DFT results

[PET-MAD-S 1.6 (machine-learned potential)] InGaSe2 (space group R3m) (remark: doubtful: it includes the strain energy of another functional's geometry): E_form = -0.66 eV per atom
[PET-OMat-S (machine-learned potential)] triclinic Al5InGa2P6As2 (space group P1): E_form = -0.48 eV per atom
[PBEsol] cubic Li2RhGa (110) (space group F-43m), 8.4 Å film: workfunction = 3.65 eV
[PBEsol] Cu2Sb-type MnAlGe (space group P4/nmm), neutral Al-on-Mn antisite, 24-atom cell: mean radial displacement of the defect's first coordination shell (positive outward) = 0.037 Å, displacement d_max of the most displaced host atom = 0.155 Å
[r2SCAN] orthorhombic In2Al5GaAs8 (space group Imm2): theoretical density = 4.440 g/cm^3, avg. NN distance rNN = 2.475 Å, lattice constant a = 8.173 Å, b lattice parameter = 8.183 Å, unit cell dimension c = 11.56 Å, mean bond length at the Ga site for 4-fold coordination = 2.493 Å
[PBE] Si4GeSn3 (space group Cm): lattice constant a = 8.422 Å, b lattice parameter = 8.351 Å, unit cell dimension c = 5.975 Å
[PET-MAD-S 1.6 (machine-learned potential)] tetragonal In5P2As2Sb (100) (space group I-4m2), 6.4 Å film: surface energy γ = 0.62 J/m2
[LDA] Zn2SiGeP4 (space group I-4): volume = 18.7 A^3/atom
[PBE+D3(BJ)] monoclinic ZrSn2Se6 (space group C2/m): E_form = -0.65 eV per atom
[PBEsol] orthorhombic silver selenide (Ag2Se) (space group Cmcm), (010) facet, 15.5 Å film: surface energy γ = 0.22 J/m2
[LDA] orthorhombic MoGeSi (space group Pmn21), W-on-Mo substitution (W_Mo) (next to 5 Ge and 4 Si), 12.5% W: electronic density of states near the Fermi level (within about 0.4 eV) = 0.126 states/eV per atom
[MACE-MPA-0 (machine-learned potential)] YLuSi2O7 (space group C2): volume = 13.1 A^3/atom
[r2SCAN+rVV10] skippenite (Bi2Se2Te), two-dimensional (2D) nanosheet, 3 layers: theoretical E_gap = 0.89 eV [measured: bulk Bi2Se2Te (alloy, R-3m): band gap 0.25 eV (ARPES at 10-80 K)]
[r2SCAN+rVV10] rhombohedral tantalum disulfide (TaS2) (space group R-3m), two-dimensional (2D) nanosheet, 2 layers: energy of cleavage = 0.40 J/m2
[PBE] orthorhombic cadmium stannate (010), 15.2 Å film: valence band maximum below the vacuum level = 5.87 eV
[LDA] hexagonal Ge3Si3N8 (space group P-6), Sb-on-Ge substitution (Sb_Ge), 1 in 6: theoretical max. energy gap near EF = 1.860 eV, theoretical energy of the lowest unoccupied state relative to the highest occupied state = 0.000 eV